{"compound": "NbTaZr₂O₈F₂", "space_group": "P2, No. 3", "system": "+1.5% equibiaxial strain in (001)", "method": "DD-RSH-CAM", "calculated smallest direct gap [eV]": 6.302}
{"compound": "PbSiO₄", "space_group": "P2/c, No. 13", "method": "M05", "calculated smallest direct gap [eV]": 3.545}
{"compound": "gamma-germanium nitride", "system": "under uniaxial strain of +3% in the [111] direction", "method": "HSE06 hybrid DFT", "calculated smallest direct gap [eV]": 3.096}
{"compound": "ordered GaP₀.₅As₀.₅", "space_group": "P3m1, No. 156", "system": "under +3.38% shear between [112̄0] and [11̄00]", "method": "HSE06 hybrid DFT", "calculated smallest direct gap [eV]": 1.442, "energy relative to the unstrained cell [meV/atom]": 4.065, "shear stress [GPa]": 1.779, "expt.": "GaP0.5As0.5 (alloy, F-43m): smallest direct gap 2.04 eV (polycrystal, 1e+17 carriers per cm³, 300 K, electroreflectance)"}
{"compound": "Hg₆SeSTe₄", "space_group": "C2, No. 5", "method": "HSE06 hybrid DFT", "calculated smallest direct gap [eV]": 1.544}
{"compound": "YCuOSe", "space_group": "P4/nmm", "method": "r2SCAN+rVV10", "calculated smallest direct gap [eV]": 1.805, "expt.": "optical gap 2.58 eV (polycrystal, bulk)"}
{"compound": "ZrZnK₂S₄", "space_group": "P2/m, No. 10", "method": "mBJ", "calculated smallest direct gap [eV]": 1.526}
{"compound": "Sr2CaO3", "space_group": "P-3m1", "system": "-0.5% biaxial strain in the (0001) plane", "method": "M06", "calculated smallest direct gap [eV]": 5.811}
{"compound": "alpha-NaFeO2-type SrHfN2", "space_group": "R-3m", "method": "rev-vdW-DF2", "calculated smallest direct gap [eV]": 0.770}
{"compound": "weberite-type TaLa₃O₇", "system": "under uniaxial strain of -1% in the [100] direction", "method": "evGW0@r2SCAN", "calculated smallest direct gap [eV]": 5.730, "expt.": "unstrained TaLa3O7 (orthorhombic weberite, Cmcm): band gap 4.6 eV"}
{"compound": "zinc-blende aluminum antimonide", "system": "-0.75% equibiaxial strain in (110)", "method": "DD-PBE0", "calculated smallest direct gap [eV]": 2.061, "expt.": "unstrained AlSb (F-43m): smallest direct gap 2.2 eV (Gamma-point gap)"}
{"compound": "AlCdSbSe", "space_group": "R3m, No. 160", "system": "-3.6% equibiaxial strain in (0001)", "method": "HSE06 hybrid DFT", "calculated smallest direct gap [eV]": 1.058}
{"compound": "4H-SiC", "space_group": "P63mc", "system": "-1% biaxial strain in the (11-20) plane", "method": "DFT-LDA", "calculated smallest direct gap [eV]": 3.306, "expt.": "unstrained SiC (3C, F-43m): smallest direct gap 6.0 eV (298 K)"}
{"compound": "Zn3In2O6", "space_group": "R3m", "system": "+3% biaxial strain in the (0001) plane", "method": "HSE06 hybrid DFT", "calculated smallest direct gap [eV]": 2.212, "energy relative to the unstrained cell [meV/atom]": 19.88, "mean in-plane stress, positive in tension [GPa]": 7.814, "expt.": "unstrained Zn3In2O6 (lamellar, wurtzite-type ZnO slabs interspersed with InO3 lamella, R-3m): band gap 2.6 eV"}
{"compound": "CaSnO3", "space_group": "Cmcm", "system": "-1% uniaxial strain along [100]", "method": "GW (G0W0@PBEsol)", "calculated smallest direct gap [eV]": 4.363}
{"compound": "CdNaRbS₂", "space_group": "I4̄m2, No. 119", "method": "evGW0@r2SCAN", "calculated smallest direct gap [eV]": 3.155}
{"compound": "Cs₂TeN₂", "space_group": "R3̄m, No. 166", "method": "HSE06 hybrid DFT", "calculated smallest direct gap [eV]": 2.436}
{"compound": "Zn₂Mg₄S₄TeSe", "space_group": "Cm, No. 8", "method": "HSE06 hybrid DFT", "calculated smallest direct gap [eV]": 3.528}
{"compound": "Li₂SnF₆ (lithium hexafluorostannate)", "space_group": "P3̄1m, No. 162", "method": "r2SCAN meta-GGA", "calculated smallest direct gap [eV]": 6.371}
{"compound": "Zr4SSe7", "space_group": "P3m1", "method": "GFN1-xTB (tight binding)", "remark": "doubtful: it relaxed to a cell whose proportions differ from the given one's by over 8%", "calculated smallest direct gap [eV]": 0.052}
{"compound": "RuScNaH₆", "space_group": "F4̄3m, No. 216", "method": "DD-RSH-CAM+SOC", "calculated smallest direct gap [eV]": 4.723}
{"compound": "Al₂BaTe₄", "space_group": "I422, No. 97", "method": "TASK", "calculated smallest direct gap [eV]": 3.092}
{"compound": "Ga₃PAsSb", "space_group": "Imm2, No. 44", "method": "MS-PBEl", "calculated smallest direct gap [eV]": 0.403}
{"compound": "wurtzite CdTe", "space_group": "P63mc", "system": "+1% biaxial strain in the (11-20) plane", "method": "HSE06 hybrid DFT", "calculated smallest direct gap [eV]": 1.441, "energy relative to the unstrained cell [meV/atom]": 1.384, "mean in-plane stress, positive in tension [GPa]": 0.629, "expt.": "CdTe (P63mc): band gap 1.47 eV (film, UV-Vis absorption)"}
{"compound": "LaO₂", "space_group": "Immm, No. 71", "method": "CAM-B3LYP", "calculated smallest direct gap [eV]": 7.843}
{"compound": "orthorhombic tin monosulfide", "space_group": "Pnma, No. 62", "system": "under 4 GPa", "method": "v2-sregTM", "calculated smallest direct gap [eV]": 0.840, "expt.": "SnS (orthorhombic layered, Pnma) at ambient pressure: smallest direct gap 1.33 eV (single crystal, 300 K, spectroscopic ellipsometry)"}
{"compound": "IrAgCs₂Cl₆", "space_group": "Fm3̄m, No. 225", "method": "HSE06 hybrid DFT", "calculated smallest direct gap [eV]": 2.172}
{"compound": "Bi₄Rh₄Se₃S", "space_group": "R3, No. 146", "system": "under uniaxial strain of +0.8% in the [112̄0] direction", "method": "HSE06 hybrid DFT", "calculated smallest direct gap [eV]": 1.118}
{"compound": "YInGa2N4", "space_group": "I-4", "system": "-3.6% biaxial strain in the (001) plane, other dimensions held", "method": "DD-RSH-CAM", "calculated smallest direct gap [eV]": 3.459}
{"compound": "wurtzite BeTe", "space_group": "P63mc", "system": "at 1 GPa", "method": "HSE06 hybrid DFT", "calculated smallest direct gap [eV]": 3.609, "expt.": "BeTe (zinc blende, F-43m) at ambient pressure: smallest direct gap 4.1 eV (300 K, optical reflection)"}
{"compound": "MgCdHgTe3", "space_group": "P-4m2", "method": "DD-r2SCANH", "calculated smallest direct gap [eV]": 1.622}
{"compound": "Fr2CdH4", "space_group": "I4/mmm", "system": "+3.6% shear strain between [001] and [110]", "method": "HSE06 hybrid DFT", "calculated smallest direct gap [eV]": 2.586, "energy relative to the unstrained cell [meV/atom]": 0.487, "shear stress [GPa]": 0.206}